Ag₂BiBr₂F₃ [C2/m]
functional: HSE
calculated lowest direct bandgap: 2.99 eV
calculated band gap with SOC: 2.87 eV
mass per unit volume: 5.23 g/cc
E_hull (compound itself excluded from the hull): 82 meV/atom

AlIrCl₆ [R3]
functional: HSE
calculated lowest direct bandgap: 3.87 eV
calculated band gap with SOC: 3.78 eV

CdRe2O8 [Pa-3]
functional: HSE
calculated lowest direct bandgap: 6.04 eV
mass per unit volume: 4.90 g/cc
E_hull (compound itself excluded from the hull): 9 meV/atom
experiment: CdRe2O8 (phase not stated): density 5.99 g/cm³

Cd₅Zn(SH)S₅Cl [Pmn2₁]
functional: HSE
calculated lowest direct bandgap: 2.47 eV
calculated band gap with SOC: 2.46 eV

delafossite copper(I) ferrite
functional: r²SCANh
calculated lowest direct bandgap: 1.70 eV
mass per unit volume: 5.56 g/cc
E_hull (compound itself excluded from the hull): 16 meV/atom
experiment: density 5.41 g/cm³ (delafossite, natural mineral)

K₂Zn₂Ga₇P₉ [Imm2]
functional: HSE
calculated lowest direct bandgap: 2.11 eV

BiAlO₃ [Cmc2₁]
functional: r²SCAN
calculated lowest direct bandgap: 3.45 eV

AgCuZnSiTe₄ [I-4]
functional: HSE
calculated lowest direct bandgap: 1.01 eV
calculated band gap with SOC: 0.78 eV
mass per unit volume: 5.65 g/cc
E_hull (compound itself excluded from the hull): 26 meV/atom

CuPF6 [R-3]
functional: r²SCAN
calculated lowest direct bandgap: 1.63 eV

ordered Ga₀.₅Al₁.₅O₃ [Pna2₁]
functional: HSE
calculated lowest direct bandgap: 5.93 eV
mass per unit volume: 4.46 g/cc
E_hull (compound itself excluded from the hull): 20 meV/atom
experiment: Ga0.5Al1.5O3 (alloy, R-3c): band gap 7.88 eV (film, XPS energy-loss onset)

Cd₃Sc₂Ge₃O₁₂ garnet
functional: HSE
calculated lowest direct bandgap: 4.22 eV

MgZn3Se4 [I-42m]
functional: HSE
calculated lowest direct bandgap: 2.74 eV

rhodium orthovanadate [P2₁]
functional: r²SCANh
calculated lowest direct bandgap: 1.47 eV
mass per unit volume: 5.99 g/cc
E_hull (compound itself excluded from the hull): 25 meV/atom

MgZn2Cl6 [I212121]
functional: HSE
calculated lowest direct bandgap: 5.87 eV

Gd₂MgHfO₆ [P2₁/c]
functional: HSE
calculated lowest direct bandgap: 6.51 eV

K₁₅In₇Ir₈O₃₀ [C2/m]
functional: HSE
calculated lowest direct bandgap: 2.87 eV
calculated band gap with SOC: 2.63 eV

LuSiO2(BO3) [P21/c]
functional: HSE
calculated lowest direct bandgap: 7.11 eV

La₃AgSnS₇ [P6₃]
functional: HSE
calculated lowest direct bandgap: 3.08 eV
calculated band gap with SOC: 2.94 eV

ZnAu₂O₄ [I4₁/amd]
functional: HSE
calculated lowest direct bandgap: 3.12 eV
calculated band gap with SOC: 2.52 eV

InNbO₃ [R3m]
functional: HSE
calculated lowest direct bandgap: 1.36 eV

ordered NbSe₁.₅S₁.₅ [P-1]
functional: r²SCAN
calculated lowest direct bandgap: 0.67 eV

Rb2CaSnO4 [I-4]
functional: HSE
calculated lowest direct bandgap: 4.39 eV

Li₂Hf₆Os₅Cu₂Sb₆ [C2]
functional: HSE
calculated lowest direct bandgap: 0.99 eV

Zr₂SnO₆ [P4₂/mnm]
functional: HSE
calculated lowest direct bandgap: 4.38 eV
calculated band gap with SOC: 4.39 eV
mass per unit volume: 5.84 g/cc
E_hull (compound itself excluded from the hull): 58 meV/atom

chalcopyrite silver thioaluminate
functional: HSE
calculated lowest direct bandgap: 3.16 eV
experiment: band gap 3.13 eV (chalcopyrite)

ordered Sb₂Te₀.₅Se₂.₅ [Cm]
functional: HSE
calculated lowest direct bandgap: 0.90 eV

CuAlO2 [I-4m2]
functional: HSE
calculated lowest direct bandgap: 4.45 eV

molybdenum sulfoselenide [P-6m2]
functional: HSE
calculated lowest direct bandgap: 1.00 eV
calculated band gap with SOC: 0.85 eV
experiment: MoSeS (P3m1): band gap 1.96 eV (film, 1 layer, 13 K, scanning tunnelling spectroscopy)

LiBiO₂ [Ibam]
functional: HSE
calculated lowest direct bandgap: 3.41 eV
calculated band gap with SOC: 3.21 eV
mass per unit volume: 7.06 g/cc
E_hull (compound itself excluded from the hull): 9 meV/atom

disodium molybdate [Fd-3m]
functional: r²SCANh
calculated lowest direct bandgap: 5.83 eV
mass per unit volume: 3.70 g/cc
E_hull (compound itself excluded from the hull): -105 meV/atom
experiment: optical gap 4.57 eV (absorption edge from [F(R)hv]^2 plot, UV-Vis diffuse reflectance), density 3.5 g/cm³

NbSbS₄ [Cmm2]
functional: HSE
calculated lowest direct bandgap: 0.85 eV

Cs₂CaPt₂ [Ibam]
functional: HSE
calculated lowest direct bandgap: 2.06 eV
calculated band gap with SOC: 1.80 eV